Computed values

SrY2O4 (space group Cmcm) / TASK / electron band mass 0.73 m_e
Y3OsZn2 (space group P4/mmm) / HSE06 / enthalpy of formation -0.4 eV/atom
CdRuNiPb (space group F-43m) / r²SCAN (remark: without LO-TO splitting) / highest optical phonon frequency at Γ 173 cm^-1
Si5C2Ge3 (space group Cm) / r2SCAN+rVV10 / enthalpy of formation 0.2 eV/atom
rhombohedral LaGaO3 (space group R-3c) / DD-RSH-CAM / calculated energy band gap 6.5 eV [lab value: LaGaO3 (orthorhombic perovskite, Pnma): band gap 4.4 eV]
ZrTa3Nb4 (space group P4/mmm) / PBEsol / bulk modulus B 174 GPa
Zr4SeS (space group P-6m2) / PBEsol / elastic constant C44 77.91 GPa / Drude plasma energy ħω_p averaged over directions 2.389 eV / intraband plasma frequency ωp (E ∥ ab) 2.480 eV / ωp ∥ c 2.195 eV / bulk resistivity × MFP, directional mean 26.32 10⁻¹⁶ Ω m² / product of resistivity and electron mean free path in the ab plane 24.36 10⁻¹⁶ Ω m²
vanadium monoselenide (space group P63/mmc), under biaxial strain of -1.6% in the (0001) plane / HSE06 (remark: not the ground state) / volume per atom 19 Å3/atom [lab value: unstrained VSe (P63/mmc): volume 16.59 Å³/atom (diffraction)]
MgSn3O4 (space group Pmm2) / LDA (remark: doubtful: the gap is so narrow that the bands may be inverted) / electron band mass 0.38 m_e
CuIn3As2S2 (space group P-4m2) / HSE12s / elastic constant C33 78.88 GPa / elastic constant C44 37.62 GPa / Poisson's ratio from the Hill-averaged bulk and shear moduli 0.301 / isotropic aggregate VP 4.394 km/s / transverse acoustic velocity vT in polycrystalline form 2.345 km/s / θD from elastic constants 267.1 K
WCoGe (space group P63mc) / SevenNet-l3i5 (machine-learned potential) / enthalpy of formation -0.1 eV/atom
Ba3Se2Te (space group P-3m1), same cell size and shape as Pb3Se2Te / HSE06 / calculated energy band gap 1.8 eV
MgSc2GeO6 (space group P-3m1), under biaxial strain of +1.6% in the (0001) plane / PBEsol / calculated energy band gap 0.0 eV
Pt2Si3 (space group P63/mmc) / r²SCAN / volume per atom 16 Å3/atom
Ga2SeS (space group R3m), -1% [1-100] uniaxial strain / LDA / strain energy Es 0.691 meV per atom / axial stress under uniaxial loading (tensile positive) -1.031 GPa
GeSSe (space group Pmn21) / rVV10 / mean density of states in a window of roughly ±0.4 eV centred on EF 0.324 states/eV per atom / shear modulus (VRH average) 18.45 GPa / Hill Young's modulus EH 47.77 GPa / Poisson's ratio from the Hill-averaged bulk and shear moduli 0.295